Simulation summary

When the point defect Cu_Zn in Sc2RuZn4 in P4/nmm (1 out of 16) is calculated with HSE03, the DOS within ~0.4 eV of EF is 0.313 states/eV per atom. When Bi2S3 in R-3c is calculated with DFT-r2SCAN, the average volume per atom is 27.8 Å³/atom. Experiment gives Bi2S3 (Pnma) a volume of 24.91 Å³/atom (diffraction).